Simulation summary

[PBEsol] spinel nickel cobalt sulphide, +1.5% (001) biaxial strain: average volume per atom = 14.1 Å³/atom
[PBE] orthorhombic ZrOHCl (space group No. 25), +0.8% (001) biaxial strain: average volume per atom = 14.5 Å³/atom
[MACE-MPA-0 (machine-learned potential)] orthorhombic ordered Ba0.75Sr0.25SnO3 (space group No. 25), uniaxial [100] strain of -2.4%: average volume per atom = 14.3 Å³/atom
[PBEsol+D3(BJ)] cubic Au3Cu (space group No. 221), +1% (001) biaxial strain: average volume per atom = 15.5 Å³/atom; vs measured: unstrained Au3Cu (Pm-3m): volume 15.58 Å³/atom (diffraction)
[PET-OMat-S (machine-learned potential)] TaNb2WO8 (space group P-1), -3% uniaxial strain along [010]: average volume per atom = 12.2 Å³/atom
[PBEsol] Cs2NaAlCl6 (space group Fm-3m), -3% biaxial strain in the (001) plane: average volume per atom = 25.5 Å³/atom
[SevenNet-l3i5 (machine-learned potential)] hexagonal ordered MnSe0.5Te0.5 (space group No. 187): average volume per atom = 21.5 Å³/atom
[SevenNet-0 (machine-learned potential)] monoclinic Ti3SiS8 (space group No. 12): average volume per atom = 18.9 Å³/atom
[PBEsol] tetragonal TiAlN2 (space group No. 123): average volume per atom = 8.9 Å³/atom
[PET-MAD-S 1.6 (machine-learned potential)] InBAsBi (space group R3m): average volume per atom = 24.6 Å³/atom
[PET-OMAD-S (machine-learned potential)] tetragonal hafnium dioxide, +2.25% (001) biaxial strain: average volume per atom = 11.3 Å³/atom; vs measured: unstrained HfO2 (P21/c): volume 11.53 Å³/atom (diffraction)
[RPBE] Sr2HfSnO6 (space group I4/m): average volume per atom = 14.2 Å³/atom
[PET-OMAD-S (machine-learned potential)] monoclinic ordered Ge1.5Si1.5N4 (space group No. 9): average volume per atom = 11.5 Å³/atom
[r²SCAN] SrSnS3 (space group P63mc): average volume per atom = 26.0 Å³/atom
[PBE] MnP-type platinum monogermanide: average volume per atom = 17.1 Å³/atom; vs measured: volume 16.14 Å³/atom (diffraction)
[PBEsol] tetragonal RuCoSi2 (space group No. 123): average volume per atom = 11.4 Å³/atom
[LDA] In2GaP3 (space group Imm2): average volume per atom = 23.0 Å³/atom
[SevenNet-l3i5 (machine-learned potential)] β-manganese(IV) oxide (remark: not the ground state): average volume per atom = 9.7 Å³/atom; vs measured: volume 9.26 Å³/atom (diffraction)
[MACE-MPA-0 (machine-learned potential)] monoclinic YGaAlN3 (space group No. 8), uniaxial [100] strain of +3%: average volume per atom = 13.2 Å³/atom
[PET-OMAD-S (machine-learned potential)] orthorhombic KBiZr2O6 (space group No. 38), at 8 GPa: average volume per atom = 13.5 Å³/atom
[PBEsol] monoclinic Ta2Nb3TiC6 (space group No. 6), uniaxial [010] strain of -1.2%: average volume per atom = 10.8 Å³/atom
[rigid-ion Morse (force field)] rhombohedral ordered Mg0.25Zn0.75O (space group No. 160): average volume per atom = 11.8 Å³/atom
[PET-MAD-S 1.6 (machine-learned potential)] hcp Cd (space group P63/mmc), +1.5% uniaxial strain along [11-20]: average volume per atom = 22.2 Å³/atom; vs measured: unstrained Cd (P63/mmc): volume 21.59 Å³/atom (diffraction)
[PBEsol] hexagonal HfMoCN (space group No. 174), at 12 GPa: average volume per atom = 11.2 Å³/atom
[PBE] wurtzite GaN (space group P63mc), +1.5% biaxial strain in the (0001) plane: average volume per atom = 12.2 Å³/atom; vs measured: unstrained GaN (P63mc): volume 11.52 Å³/atom (diffraction)
[PBEsol] tetragonal ordered In0.4Al0.6As (space group No. 119): average volume per atom = 24.9 Å³/atom
[PBEsol] lanarkite-type lead oxymolybdate: average volume per atom = 17.1 Å³/atom; vs measured: volume 17.19 Å³/atom (293 K, diffraction)
[PBE] Sn2GeSiO8 (space group Pm): average volume per atom = 10.7 Å³/atom
[rev-vdW-DF2] ZrSnSe4 (space group Cmmm), at 6 GPa: average volume per atom = 25.6 Å³/atom
[PET-OMat-S (machine-learned potential)] wurtzite lithium chloride: average volume per atom = 20.9 Å³/atom; vs measured: LiCl (Fm-3m): volume 17.00 Å³/atom (diffraction)
[PET-OMat-S (machine-learned potential)] hexagonal Zr5AgSb3 (space group No. 193), uniaxial [11-20] strain of -0.8%: average volume per atom = 21.5 Å³/atom
[SevenNet-0 (machine-learned potential)] tetragonal CuIn2 (space group No. 139): average volume per atom = 20.7 Å³/atom